DFT results

Within PET-OMat-S (machine-learned potential), the V_S× defect in PdSeS (No. 29) (24 atoms per supercell, pure elements as reference) (remark: doubtful: it includes the strain energy of another functional's geometry) is found to have a formation energy of 1.50 eV.
Within PBE+D3(BJ), the V_Te× defect (site 1 of 3) in Sb₄SeTe₅ (No. 2) (calculated in a cell of 30 atoms) is found to have a computed occupied-unoccupied gap of 0.166 eV.
ZrTiNbN₃(010) (No. 44) (4.4 Å thick) was studied in PBE, where its E_vac − E_F equals 2.76 eV.
Within r2SCAN, the Siᵢ× defect in LaRhSi₃ (No. 107) (calculated in a cell of 25 atoms) is found to have a maximum host-atom displacement of 1.051 Å.
Al₆As₄BiSb (No. 21) was studied in PBEsol, where its V/N equals 25.2 Å³/atom.
Within PBE, SnSi₄C₅ (No. 156) is found to have a C13 of 54.64 GPa, a C33 of 471.3 GPa and a C44 of 123.4 GPa.
Within PBE, the P_S defect in Cu₂S (copper(I) sulfide) (No. 141) (+0.75% (001) epitaxial strain, dopant fraction 1/8) (remark: doubtful) is found to have a N(E) within ~0.4 eV of E_F of 0.183 states/eV per atom.
A neutral C vacancy in rhodochrosite (MnCO3) (R-3c) (40-atom cell) was studied in LDA+U, where its total spin magnetic moment of the cell equals 2.001 μB and its largest atomic spin magnetic moment equals 4.606 μB.
Within PBEsol, a (0001) film of Mg3Au (about 13 Å thick, with In for the outermost Mg) is found to have a N(E) within ~0.2 eV of E_F of 0.515 states/eV per atom.
Within HSE06@PBE, the (11-20) surface plane of Al₂CO (aluminum monoxycarbide) (No. 187) (3.5 Å thick) is found to have a computed lowest direct band-gap energy E_dir of 3.561 eV.
The Sc_W defect in WTaTe₄ (No. 187) (11.1% Sc substitution) was studied in rev-vdW-DF2, where its a-axis length equals 3.626 Å, its lattice parameter c equals 13.89 Å, its mean dopant-site bond length (CN = 6) equals 2.850 Å and its per-atom volume change ΔV/V_0 equals 0.620 %.
Within vdW-DF-C09, the V_Sr× defect in SrCaAsI (No. 25) (32 atoms per supercell, pure elements as reference) (remark: doubtful: it includes the strain energy of another functional's geometry) is found to have a formation energy of 3.20 eV.
Within PBE+U, the (001) surface plane of rutile (titanium dioxide) (7.4 Å thick) is found to have an ionisation energy of 5.61 eV. Experiment gives it an ionisation energy of 7.36 eV (single crystal, (001) face, photoelectron spectroscopy).
tiemannite (mercury selenide) was studied in PET-OMat-S+D3(BJ) (machine-learned potential), where its V/N equals 29.5 Å³/atom. When it is measured, the volume is 27.98 Å³/atom (diffraction).
In₂Al₂P₃Bi (No. 6) was studied in r2SCAN, where its a-axis length equals 5.910 Å, its cell length b equals 4.170 Å and its lattice parameter c equals 8.314 Å.
Nb₂AsP(010) (No. 44) (6.8 Å thick) was studied in PBE (remark: doubtful: it includes the strain energy of another functional's geometry), where its surface energy γ equals 2.35 J m⁻².
Within revPBE+U, Mg₃MnO₄ (No. 12) is found to have a largest atomic spin magnetic moment of 4.633 μB.
A neutral Al vacancy (site 5 of 5) in Al5PAs4 (R3m) (30-atom cell, from the pure elements) was studied in PBEsol+D3 (remark: doubtful: it includes the strain energy of another functional's geometry), where its formation energy equals 4.39 eV.
Within r2SCAN, NiAl (nickel monoaluminide) (No. 166) (biaxially strained by +1.6% in the (0001) plane ({111} in cubic notation)) is found to have a N(E) within ~0.4 eV of E_F of 0.453 states/eV per atom.
Within r2SCAN, β-NaFeO2-type magnesium silicon nitride(010) (12.9 Å thick) is found to have an average nearest-neighbor distance of 1.795 Å, a film thickness t from the outermost nuclear positions of 11.65 Å and a minimum distance between any two atoms of 1.634 Å.
Within PBEsol, the Cl_Se defect in Pb₃S₂Se (No. 139) (substituted fraction x = 1/5) is found to have a ΔE_sub of -0.30 eV.
Zr2HfTiGe4Si4 (C2) was studied in MS2 (remark: doubtful: it includes the strain energy of another functional's geometry), where its enthalpy of mixing ΔH_mix from the C2 end members ZrTiGe₂Si₂ and ZrHfGe₂Si₂ equals 0.327 meV/atom.
tetragonal thallium indium diselenide(101) (No. 140) (5.2 Å thick) was studied in PBE, where its ionisation energy equals 4.65 eV.
Within WC, the (010) surface of Ru2PAs (Pmn21) (5.6 Å film) (remark: doubtful: it includes the strain energy of another functional's geometry) is found to have a surface energy γ of 2.10 J m⁻².
AuSn₂Sb₂ (No. 15) was studied in PBEsol, where its V/N equals 25.1 Å³/atom.
The Ga_Si defect in Hf₂SnSiO₈ (No. 119) (substituted fraction x = 1/4) was studied in mBJ, where its total spin magnetic moment of the cell equals 1 μB and its largest atomic spin magnetic moment equals 0.191 μB.
Within r2SCAN, zinc blende niobium nitride(110) (8.4 Å thick) is found to have an E_vac − E_F of 4.25 eV. Experiment gives NbN (phase not stated) a work function of 3.92 eV.
Within AM05, Al₂InGaTe₂Se₂ (No. 5) is found to have a V/N of 26.8 Å³/atom.
The Sc_Fe× defect (3-fold site) in ScBiFe₂O₆ (No. 146) (calculated in a cell of 40 atoms) was studied in PBE, where its average outward relaxation of the first-neighbor shell around the defect equals 0.079 Å and its maximum host-atom displacement equals 0.083 Å.
rock salt yttrium bismuthide was studied in LDA (remark: doubtful: it includes the strain energy of another functional's geometry), where its E_form equals -1.00 eV/atom. Experimentally, YBi (Fm-3m) has a formation enthalpy of -44 kcal/mol, or -0.954 eV/atom (NaCl type).
An isolated sheet of WSSe (No. 160) (4 monolayers) was studied in PBE+D3(BJ) (remark: doubtful), where its E_vac − E_F equals 3.26 eV.
The (11-20) surface of Si2CGe (P3m1) (6.9 Å film) was studied in PBE+D3(BJ), where its electron affinity equals 4.39 eV.